Crystal & Symmetry & Case & Theory & Result & experiment \\
\hline
orthorhombic ordered In0.2Al0.8N & Imm2, no. 44 & - & HSE06 hybrid DFT & theoretical smallest direct gap 3.443 eV & In0.2Al0.8N (alloy, P63mc): band gap = 4.24 eV (film, along c, 300 K, spectroscopic ellipsometry) \\
tetragonal Ba2CdF6 & I4/mmm, no. 139 & - & r²SCAN+D3(BJ) & theoretical smallest direct gap 5.755 eV & - \\
orthorhombic F6Mo & - & +1.5% strain applied along the [001] axis & GW (G0W0@r²SCAN) & theoretical smallest direct gap 7.627 eV & - \\
tetragonal MoN4Na2Si & I-4, no. 82 & +4.5% biaxial strain in (001), no Poisson relaxation & HSE06 hybrid DFT & theoretical smallest direct gap 3.518 eV; harmonic mean of the directional hole effective masses 1.685 m_e; strain energy per atom 27.85 meV atom⁻¹; mean in-plane stress σ∥ (positive = tensile) 6.521 GPa & - \\
tetragonal Se2TeZn3 & I-4m2, no. 119 & +3% strain applied along the [100] axis & WC & theoretical smallest direct gap 0.741 eV & - \\
tetragonal AgAlSe4Ti & I-4, no. 82 & keeping the AgAlSnSe4 lattice & SCAN & theoretical smallest direct gap 1.590 eV & - \\
trigonal HfS4Sn & P-3m1, no. 164 & - & GW (G0W0@PBEsol) & theoretical smallest direct gap 2.423 eV & - \\
rhombohedral Al5As3Ga2P4 & R3m, no. 160 & ε_biax = +1% in the (10-10) plane & r2SCAN meta-GGA & theoretical smallest direct gap 1.957 eV & - \\
orthorhombic I4In3Rb & Cmmm, no. 65 & - & DSH & theoretical smallest direct gap 2.629 eV & - \\
tetragonal Ag2NbO4Tl & I-42m, no. 121 & - & evGW@r²SCAN & theoretical smallest direct gap 3.930 eV & - \\
Ba2LaSbO6 & R-3 & - & HSE06@PBE & theoretical smallest direct gap 5.936 eV & - \\
tetragonal F2Xe & I4/mmm, no. 139 & - & HSE06+D3 & theoretical smallest direct gap 4.829 eV; harmonic mean of the directional hole effective masses 1.792 m_e & - \\
α-CF4 & C2/c, no. 15 & - & r2SCAN meta-GGA & theoretical smallest direct gap 10.33 eV & - \\
trigonal C6H10O3 & P3_2, no. 145 & under 4 GPa & evGW@r²SCAN & theoretical smallest direct gap 8.704 eV & - \\
LiCd2InSe4 & I-42m & -1.5% biaxial strain in the (001) plane & PBE0 & theoretical smallest direct gap 2.673 eV & - \\
monoclinic F8Ga2Hf & C2/m, no. 12 & - & evGW0@r²SCAN & theoretical smallest direct gap 7.694 eV & - \\